Simulation summary

DFT-PBE run on monoclinic ordered Ba0.5Sr0.5BiSb in Cm, with the lattice vectors of BaCaBi2Sb2 finished: average nearest-neighbor distance ⟨dNN⟩ = 3.242 Å, mean Sr-site bond distance (CN = 10) = 3.582 Å
TPSS run on rhombohedral ordered Sc0.5In0.5N in R-3m finished: formation energy per atom = -0.87 eV per atom
DFT-PBE run on trigonal AlIn2P3 in P3m1 finished: calculated band-gap energy = 1.04 eV
DFT-PBE run on rock-salt TiC finished: K0 = 252 GPa [experiment: bulk modulus 240 GPa]
PBE+D3(BJ) run on HfSnSe4 in P-3m1 finished: average volume per atom = 25.0 Å³/atom
DFT (LDA) run on tetragonal ordered Sn0.0625Ge0.0625Si0.875 in P-42m, -0.8% biaxial strain parallel to (001) finished: calculated band-gap energy = 0.19 eV
rev-vdW-DF2 run on ZrNI in R-3m finished: CBM effective mass = 0.89 m₀
PET-OMat-S (machine-learned potential) run on cubic AlAg2Mg in Fm-3m (remark: without LO-TO splitting) finished: highest optical phonon frequency at Γ = 232 cm^-1
DFT-PBE run on WTi2V2C5 in R3m, +2.4% biaxial strain in the (0001) plane finished: a-axis length = 3.093 Å, c-axis lattice parameter = 36.51 Å, calculated density = 7.271 g/cm^3, average nearest-neighbor distance ⟨dNN⟩ = 2.151 Å, minimum distance from C to its nearest neighbors = 2.101 Å, longest C–X distance (X = first-shell neighbor) = 2.190 Å
DFT-PBE run on monoclinic AlScO3 in C2/m, under biaxial strain of +1.6% in the (001) plane, other dimensions fixed finished: calculated band-gap energy = 4.16 eV
DFT-PBEsol run on monoclinic InSc2BN4 in P2/m (remark: doubtful: the gap is so narrow that the bands may be inverted) finished: CBM effective mass = 0.28 m₀
GW (G₀W₀@PBE) run on MgO in F-43m finished: calculated direct band gap = 5.976 eV [experiment: MgO (magnesia, Fm-3m): band gap 7.8 eV]
SevenNet-l3i5 (machine-learned potential) run on cubic SnNi2Au in Fm-3m (remark: without LO-TO splitting) finished: highest optical phonon frequency at Γ = 177 cm^-1
DFT-PBEsol run on Cu3Co in Imm2 finished: formation energy per atom = 0.14 eV per atom
DFT-PBEsol run on cubic Cs2GeI6 in Fm-3m finished: calculated density = 5.017 g/cm^3, average nearest-neighbor distance ⟨dNN⟩ = 3.039 Å, a-axis length = 11.33 Å, mean Ge-site bond distance (CN = 6) = 2.762 Å
DFT-PBE run on ScYAlInO6 in R3 (remark: doubtful) finished: directionally averaged hole effective mass (harmonic mean) = 2.634 m₀
DFT (LDA) run on monoclinic InSc2N3 in C2/m finished: calculated band-gap energy = 0.78 eV
DFT-r2SCAN run on triclinic ZrSi2GeO8 in P-1 finished: calculated density = 5.165 g/cm^3, average nearest-neighbor distance ⟨dNN⟩ = 1.811 Å, a-axis length = 4.425 Å, lattice parameter b = 5.219 Å, c-axis lattice parameter = 5.221 Å, mean Zr-site bond distance (CN = 6) = 2.064 Å
PET-OMat-S (machine-learned potential) run on trigonal Fe2N3 in P-3m1 (remark: without LO-TO splitting) finished: highest optical phonon frequency at Γ = 1256 cm^-1
PET-MAD-S 1.6 (machine-learned potential) run on hexagonal ZnCdSi in P-6m2 finished: isotropic shear modulus μ (Hill approximation) = 7.46 GPa, Hill-averaged Young's modulus = 21.51 GPa, elastic constant C11 = 94.59 GPa, elastic constant C12 = 80.70 GPa, elastic constant C13 = 46.47 GPa, elastic constant C33 = 59.77 GPa
DFT-PBEsol run on cubic perovskite TiPbO3, pressure: 7.5 GPa finished: average volume per atom = 11.6 Å³/atom [experiment: TiPbO3 (P4mm) at ambient pressure: volume 12.62 Å³/atom (298 K, diffraction)]
DFT-r2SCAN run on rock-salt PbS finished: isotropic shear modulus μ (Hill approximation) = 32.28 GPa, Hill-averaged Young's modulus = 81.70 GPa, elastic constant C11 = 138.8 GPa, elastic constant C12 = 17.64 GPa, elastic constant C44 = 20.59 GPa [experiment: shear modulus 31.9 GPa (galena, 298 K, Voigt-Reuss-Hill average), Young's modulus 70.2 GPa (300 K, ultrasonic pulse-echo), C11 126.1 GPa (rock salt, 300 K), C12 29.8 GPa (300 K), C44 23 GPa (300 K)]
r²SCAN+D3(BJ) run on zinc-blende InSb in F-43m (remark: doubtful: the gap is so narrow that the bands may be crossed or inverted) finished: calculated band-gap energy = 0.12 eV [experiment: band gap 0.18 eV (cubic, 300 K)]
DFT-PBE run on rhombohedral TlKO2 in R-3m finished: calculated density = 6.954 g/cm^3, average nearest-neighbor distance ⟨dNN⟩ = 2.460 Å, a-axis length = 3.506 Å, c-axis lattice parameter = 18.54 Å, mean K-site bond distance (CN = 6) = 2.759 Å [experiment: a = 3.427 Å (CsCl2I type)]